Computed values

Crystal & Symmetry & Case & Theory & Remark & Result & observed \\
\hline
molybdenum chromium nitride Mo$_{7}$CrN$_{8}$ & P3m1 & (0001) in-plane biaxial strain of +2.4% & BLYP & doubtful: the average over energy may be far from the value at the Fermi level itself, and can even change the other way & density of states within about 0.4 eV of the Fermi energy 0.457 states/eV per atom & - \\
LaY4N5 & R-3m & - & PET-MAD-S 1.6 (machine-learned potential) & - & K$_{0}$ 145 GPa & - \\
Zr$_{2}$NbV$_{2}$Re intermetallic & C2/m & (010) in-plane biaxial strain of +1.5% & PET-MAD-S 1.6 (machine-learned potential) & - & energy relative to the unstrained structure 5.378 meV per atom; average in-plane stress (tensile positive) 3.175 GPa & - \\
TiPd2Ag & Fm-3m & - & DFT (PBE) & - & calculated energy gap 0.00 eV & - \\
In$_{4}$PAs$_{3}$ & Cmm2 & (100) in-plane biaxial strain of +3.6% & GFN1-xTB (tight binding) & - & wavenumber of the lowest-lying optical phonon at the Brillouin zone centre (negative if imaginary) 34.31 cm-1 & - \\
Cd4HgTe5 & I-4 & - & DFT (PBEsol) & - & enthalpy of formation -0.33 eV per atom & - \\
SnO & Pmn21 & - & PBE+D3(BJ) & - & volume 18.5 Å^3/atom & SnO (P4/nmm): volume = 18.13 Å³/atom (296 K, diffraction) \\
magnesium titanium chloride MgTiCl$_{3}$ & Cmcm & - & DFT (PBEsol) & - & calculated energy gap 0.00 eV & - \\
W$_{3}$Mo$_{2}$ intermetallic & Fmmm & (001) in-plane biaxial strain of +1% & DFT (PBE) & - & density of states within about 0.2 eV of the Fermi energy 0.515 states/eV per atom; energy relative to the unstrained structure 4.946 meV per atom; average in-plane stress (tensile positive) 4.766 GPa & - \\
molybdenum platinum nickel silicide Mo$_{2}$Pt$_{4}$NiSi$_{5}$ & Pm & +1% uniaxial strain parallel to [001] & r2SCAN meta-GGA & - & longest Mo–neighbour distance in the first coordination sphere 3.061 angstrom; average strain perpendicular to the loading direction -0.343 % & - \\
MnVNP & Cc & (001) in-plane biaxial strain of -0.8% & DFT (PBEsol) & - & volume 10.7 Å^3/atom & - \\
TaWGe2Si2 & C2/m & - & DFT-LDA & - & calculated energy gap 0.00 eV & - \\
molybdenum antimonide MoSb & P$\bar{6}$m2 & - & DFT (PBE) & - & c$_{13}$ 126.7 GPa; c$_{33}$ 275.6 GPa; c$_{44}$ 125.2 GPa; direction-averaged ω$_{p}$ 4.235 eV; free-carrier plasma energy in the ab plane 4.088 eV; ħω_p,c 4.517 eV & - \\
ZrO2 & Pnma & - & DFT (PBE) & - & enthalpy of formation -3.34 eV per atom & ZrO2 (monoclinic, P21/c): formation enthalpy = -1080 kJ/mol (298 K) \\
gallium phosphide (GaP) & P$\bar{6}$m2 & 1.5 GPa & HSE06 hybrid DFT & - & calculated direct band gap 1.692 eV & GaP (zincblende, F-43m) at ambient pressure: smallest direct gap = 2.8 eV (0 K) \\
CoMo intermetallic & Pm$\bar{3}$m & - & AM05 & - & magnetization M 0.92 μB/atom & - \\
TiSi2O6 & C2 & -1% uniaxial strain along [010] & DFT (PBEsol) & - & calculated direct band gap 4.319 eV & - \\
ZrSSe & - & two-dimensional crystal & r2SCAN meta-GGA & doubtful & electron affinity 5.07 eV & - \\
HfMo2N3 & P-6m2 & - & DFT (PBEsol) & - & volume 10.4 Å^3/atom & - \\
NbP & P-6m2 & +1% biaxial strain in the (0001) plane & DFT (PBEsol) & without LO-TO splitting & highest Γ-point phonon frequency 368 cm-1 & unstrained NbP (I41md): highest zone-centre phonon = 391 cm⁻¹ (single crystal, Raman at room temperature) \\
GaSbSeTe2 & Imm2 & +1.5% uniaxial strain along [001] & DFT (PBEsol) & doubtful & density of states within about 0.2 eV of the Fermi energy 0.349 states/eV per atom & - \\
ZrSnS3Se & P3m1 & at 1.5 GPa & PBE0 & - & calculated direct band gap 2.692 eV & - \\
indium gallium nitride InGaN$_{2}$ & P$\bar{4}$m2 & - & SevenNet-l3i5 (machine-learned potential) & - & wavenumber of the lowest-lying optical phonon at the Brillouin zone centre (negative if imaginary) 146.9 cm-1 & - \\
titanium tantalum molybdenum silicide Ti$_{2}$TaMoSi$_{4}$ & Pmm2 & (001) in-plane biaxial strain of +0.75% & WC & - & density of states within about 0.2 eV of the Fermi energy 0.476 states/eV per atom & - \\
indium gallium aluminum oxide InGa$_{2}$AlO$_{6}$ & Cm & - & HSE06@PBE & - & calculated direct band gap 3.636 eV & - \\
tantalum platinum sulfide TaPtS$_{4}$ & - & two-dimensional crystal, under an in-plane biaxial strain of +1.5% & DFT (PBE) & without LO-TO splitting & highest Γ-point phonon frequency 325 cm-1 & - \\
indium scandium nitride InScN$_{2}$ & P3m1 & - & DFT (PBEsol) & - & wavenumber of the lowest-lying optical phonon at the Brillouin zone centre (negative if imaginary) 121.2 cm-1; mean electronic dielectric constant ε$_{∞}$ 6.930 & - \\
lithium palladium oxide Li$_{2}$PdO$_{2}$ & Immm & - & r2SCAN meta-GGA & - & volume 10.3 Å^3/atom & volume = 10.41 Å³/atom (diffraction) \\
wurtzite aluminum nitride & - & - & DFT (PBEsol) & - & G$_{VRH}$ 120.2 GPa; modulus of elasticity (Hill average) 301.0 GPa; c$_{11}$ 380.8 GPa; c$_{12}$ 136.1 GPa; c$_{13}$ 107.0 GPa & shear modulus = 137 GPa (ceramic, 298 K, hot-pressed), Young's modulus = 350 GPa (hexagonal, ceramic, approximate), C11 = 410 GPa (wurtzite, 300 K), C12 = 140 GPa (hexagonal, single crystal, extracted by fitting measured SAW data, surface acoustic wave velocities), C13 = 100 GPa (wurtzite, 300 K) \\
lead scandium tantalate (Pb$_{2}$ScTaO$_{6}$) & Pmm2 & - & rev-vdW-DF2 & - & calculated energy gap 2.55 eV & - \\
tantalum molybdenum sulfide TaMoS$_{4}$ & - & two-dimensional crystal & rev-vdW-DF2 & - & work function Φ 6.14 eV & - \\
Na3H6TaO7 & R3 & +2.4% biaxial strain in the (0001) plane & DFT-LDA & doubtful & harmonic mean of the directional hole effective masses 5.334 m_e & - \\